Calculated properties

We ran PET-MAD-S 1.6 (machine-learned potential) on Cd2HgS3 in P3m1 and found that its mean atomic volume is 25.6 Å³ per atom.
When LiCu3O2 in R-3m (at 2.5 GPa) is calculated with GGA-PBEsol, the mean atomic volume is 12.1 Å³ per atom.
When CaPbHfTiO6 in P-421m is calculated with GGA-PBE, the mean atomic volume is 12.8 Å³ per atom.
We ran r²SCAN on a 2D sheet of Sb2SeTe2 (remark: doubtful) and found that its E_vac − E_VBM is 5.57 eV.
We ran PBEsol0 on ordered Mg0.25Zn0.75O in P3m1 and found that its calculated direct band gap is 3.539 eV. Experimentally, Mg0.25Zn0.75O (alloy, P63mc) has a band gap of 3.83 eV (film, optical absorption).
When InAlP2 in P-4m2 (-2% uniaxial strain along [001]) is calculated with GGA-PBE, the electron effective mass m* is 0.18 m_e.
When TiWTe8 in P422 is calculated with MACE-MPA-0 (machine-learned potential), the lowest q = 0 optical phonon frequency ν_opt (minus sign if imaginary) is -47.36 1/cm.
When Sr2CaMn3O6 in Fmmm is calculated with PBE+U, the lattice parameter a is 9.381 angstrom, the b-axis lattice constant is 11.53 angstrom and the cell length c is 13.64 angstrom.
We ran LDA (VWN) on ordered TiGe0.5Si1.5 in C222 and found that its density of electronic states g(E) within roughly 0.4 eV on either side of the Fermi level is 0.374 states/eV per atom.
We ran PET-OMat-S (machine-learned potential) on a sheet of MoSe2 (-2.4% uniaxial strain in its plane, at right angles to a shortest lattice vector) and found that its E_strain is 5.678 meV per atom and its in-plane uniaxial stress (+ tensile, − compressive) is -2.338 N/m.
When CrMoN2 in P-3m1 (P-3m1 order with 12% unlike pairs) is calculated with GGA-PBE, the volumetric mass density is 7.981 g/cc, the average distance from each atom to its closest neighbor is 2.086 angstrom, the lattice parameter a is 2.791 angstrom and the cell length c is 21.71 angstrom.
We ran MACE-MPA-0 (machine-learned potential) on TaNbO5 in P2/m (+0.75% biaxial strain in the (001) plane) (remark: doubtful: it relaxed to a cell whose proportions differ from the given one's by over 8%) and found that its E_strain is 0.438 meV per atom and its average in-plane normal stress (+ tensile, − compressive) is 0.533 GPa.
When La2Ni2Tl in Pbam is calculated with GGA-PBE, the mean atomic volume is 23.3 Å³ per atom.
When dibarium silicide in Fm-3m (-1.5% biaxial strain parallel to (001)) is calculated with GGA-PBE, the calculated band-gap energy is 0.00 eV.
When SiGe in P63/mmc is calculated with AM05, the density of electronic states g(E) within roughly 0.2 eV on either side of the Fermi level is 0.357 states/eV per atom and the energy per atom referenced to the Cm structure is 261.0 meV per atom.
We ran GGA-PBE on NbMoO5 in Amm2 and found that its mean atomic volume is 13.8 Å³ per atom.
We ran r²SCAN on Ba3SrCo2O6 in Cc and found that its net magnetization is 0.00 μB/atom.
When ordered Ba0.5Sr0.5HfO3 in P4/mmm is calculated with GGA-PBEsol, the lattice parameter a is 5.835 angstrom, the cell length c is 4.124 angstrom, the volumetric mass density is 8.018 g/cc, the average distance from each atom to its closest neighbor is 2.232 angstrom, the shortest Sr–neighbor distance in the first coordination shell is 2.899 angstrom and the distance from Sr to its farthest first-shell neighbor is 2.918 angstrom.
We ran GGA-PBEsol on PdPb2 in I4/mcm (at 0.5 GPa) and found that its mean atomic volume is 22.8 Å³ per atom. Experiment gives PdPb2 (I4/mcm) at ambient pressure a volume of 22.95 Å³/atom (diffraction).
When copper(II) sulfide in P63mc is calculated with GGA-PBE, the calculated band-gap energy is 0.00 eV.
We ran HSE06 on a sheet of MoS2 (-2% uniaxial strain along a shortest lattice vector) and found that its calculated direct band gap is 2.254 eV.
When ordered PbZr0.5Ti0.5O3 in Pmm2 is calculated with RPBE, the calculated band-gap energy is 2.38 eV.
We ran GGA-PBEsol on SnPbSi6 in P-42m and found that its calculated band-gap energy is 0.00 eV.
We ran r²SCAN on Ba2ZrPbO6 in P4/mmm and found that its mean atomic volume is 15.3 Å³ per atom.